First-principles data

According to GGA-PBE, Al2Ga2SiO8 [C2/m] has a calculated band gap of 3.5 eV.

According to GGA-PBEsol, WSnS4 [Imma, orthorhombic] has a near-Fermi-level density of states (DOS, window half-width ≈ 0.4 eV) of 0.384 states/eV per atom, a GH of 24.90 GPa and a Young's modulus E in the Hill approximation of 59.86 GPa.

According to SCAN, Hf4ZrNbN6 [P3m1, trigonal] (+3% (0001) biaxial strain) has a near-Fermi-level density of states (DOS, window half-width ≈ 0.4 eV) of 0.314 states/eV per atom.

At the MACE-MPA-0 (machine-learned potential) level, GeSiO4 [F-43m, cubic] shows a speed of sound (longitudinal, polycrystalline) of 8.812 km/s, a shear sound speed (polycrystalline) of 4.218 km/s and a θD^el of 527.5 K.

At the SevenNet-0 (machine-learned potential) level, YCo4Ni [P-6m2, hexagonal] shows an elastic constant C44 of 55.25 GPa.

According to DFT-LDA, β-Si3N4 (+3% (11-20) biaxial strain, out-of-plane dimension fixed) has a calculated band gap of 3.6 eV. Measurements on unstrained Si3N4 (amorphous) find a band gap of 5.0 eV (298 K).

According to GGA-PBEsol, NiPt [R-3m, rhombohedral] (spins antiparallel between neighbouring (11-20) planes) has a cell volume per atom of 13 Å^3/atom.

According to HSE06@PBE, Ga6PAs5 [P3m1] has a calculated Eg (direct) of 1.665 eV.

At the GGA-PBEsol level, MnP-type PdSi shows a cell volume per atom of 15 Å^3/atom. When it is measured, the volume is 14.51 Å³/atom (diffraction).

At the PW91 level, Al8C3Ge3 [C2/m, monoclinic] shows a near-Fermi-level density of states (DOS, window half-width ≈ 0.4 eV) of 0.217 states/eV per atom.

At the MACE-MPA-0 (machine-learned potential) level, FeIr6Pt [P4/mmm] shows a frequency of the lowest Γ-point optical mode (negative values denote imaginary frequencies) of 95.13 cm^-1.

According to GGA-PBE, hexagonal La2O2S (-0.75% (0001) biaxial strain) has a frequency of the lowest Γ-point optical mode (negative values denote imaginary frequencies) of 100.6 cm^-1 and a mean electronic dielectric constant ε∞ of 5.253. As measured, unstrained La2O2S (P-3m1) has an electronic permittivity of 4.67.

At the DFT-LDA level, Na3Bi2 [C2/c, monoclinic] (under uniaxial strain of -1.2% in the [100] direction) shows a cell volume per atom of 28 Å^3/atom.

According to GGA-PBE, Ga2AlSb3 [P3m1, trigonal] (-0.8% (0001) biaxial strain) has a cell volume per atom of 30 Å^3/atom.

At the GGA-PBE level, TaVS5 [Pm] (on the lattice of TaNbS5) shows a mean NN distance of 2.316 Å and an average distance from the V site to its 6 nearest neighbors of 2.405 Å.

According to DFT-LDA, TiF [F-43m] (at 10 GPa) has a cell volume per atom of 12 Å^3/atom.

According to AM05, Cd5S4Se [Cm, monoclinic] has an effective mass of electrons of 0.11 m_e.

According to MACE-MPA-0 (machine-learned potential), MnFePd3Ni3 [P4mm] (remark: without LO-TO splitting) has a highest phonon wavenumber at q = 0 (without LO–TO splitting) of 236 cm^-1.

At the GGA-PBE level, SiO2 [Cc] (+2% uniaxial strain along [010]) (remark: doubtful) shows a hole effective mass (harmonic mean over directions) of 2.086 m_e.

At the HSE06@PBE level, In2PAs [P3m1, trigonal] shows a calculated band gap of 0.9 eV.

According to PET-OMat-S (machine-learned potential), Li2O [Pn-3m] (at 2 GPa) (remark: without LO-TO splitting) has a highest phonon wavenumber at q = 0 (without LO–TO splitting) of 772 cm^-1. In experiments on Li2O (antifluorite, Fm-3m) at ambient pressure, the highest zone-centre phonon is 520 cm⁻¹ (powder, Raman spectroscopy).

At the r2SCAN meta-GGA level, Cu5CoSn2 [Pmm2] (at 5 GPa) shows a cell volume per atom of 13 Å^3/atom.

At the PET-OMat-S (machine-learned potential) level, MoAs2 [C2/m] (started as C2/m) shows a ΔHf of -0.2 eV atom⁻¹.

According to PBE0, zinc blende CdTe has a calculated band gap of 2.1 eV. When it is measured, the band gap is 1.5 eV (sphalerite, at Γ).